DFT results

At the WC level, Cs2SnGeCl6 in P4/mmm (remark: doubtful: the gap is so narrow that the bands may be inverted) shows a directional harmonic mean hole mass ⟨1/m_h*⟩⁻¹ of 0.043 m_0. At the HSE06 hybrid DFT level, Sr2TiSnO6 in I4/m (at 2 GPa) shows a calculated minimum direct band gap of 4.595 eV. In experiments on unstrained TiTe2 (P-3m1), the band gap is 0 eV (metallic, no gap). According to r²SCAN+D3(BJ), 1T-TiTe2 in P-3m1 (-0.8% biaxial strain in the (0001) plane) has a calculated energy band gap of 0.0 eV. According to MACE-MPA-0 (machine-learned potential), Hf2ZrNbO8 in P2 has a bulk modulus B of 146 GPa. According to DFT (PBE), Lu2SiO5 in P21/c (-1.5% biaxial strain in the (001) plane) (remark: doubtful) has an E(ε) − E(0) of 5.739 meV/atom. According to DFT (PBEsol), TiMnGa2 in Cmmm (+1.5% biaxial strain in the (001) plane) has a mean atomic volume of 14 Å³/atom. In experiments on unstrained GaN (P63mc), the band gap is 3.5 eV (bulk). At the HSE06@PBE level, rock-salt GaN in Fm-3m (-0.8% uniaxial strain along [111]) shows a calculated minimum direct band gap of 3.436 eV. At the DFT (PBEsol) level, GaAlAsSb in R3m (+1% uniaxial strain along [0001]) shows an average lateral strain of -0.202 %. According to DFT (PBEsol), cubic rubidium selenide (+0.8% biaxial strain in the (110) plane) has a calculated minimum direct band gap of 1.955 eV. According to MACE-MPA-0 (machine-learned potential), TiNiSi4 in P2/c (at 5 GPa) has a mean atomic volume of 13 Å³/atom. According to PET-OMat-S (machine-learned potential), MnCuB8 in C2/m has a bulk modulus B of 217 GPa. At the PET-OMat-S (machine-learned potential) level, PtCuGe2 in Pnnm (remark: without LO-TO splitting) shows a maximum zone-center phonon frequency (no LO-TO splitting) of 259 1/cm. According to revTPSS, TaVN2 in P-6m2 has a mean atomic volume of 10 Å³/atom. According to DFT (PBE), a two-dimensional structure of gallium telluride (GaTe) (on the lattice of GaSe) (remark: without LO-TO splitting) has a maximum zone-center phonon frequency (no LO-TO splitting) of 295 1/cm. At the PBE+D3(BJ) level, InVSe4 in Pmn2_1 (-1.6% biaxial strain in the (001) plane) shows a mean atomic volume of 22 Å³/atom. At the DFT (PBEsol) level, Ga5AlP6 in Cm (+4.5% biaxial strain in the (001) plane, other dimensions held) shows a directional harmonic mean hole mass ⟨1/m_h*⟩⁻¹ of 0.236 m_0, an E(ε) − E(0) of 45.38 meV/atom and a mean in-plane stress σ_∥ (positive = tensile) of 7.417 GPa.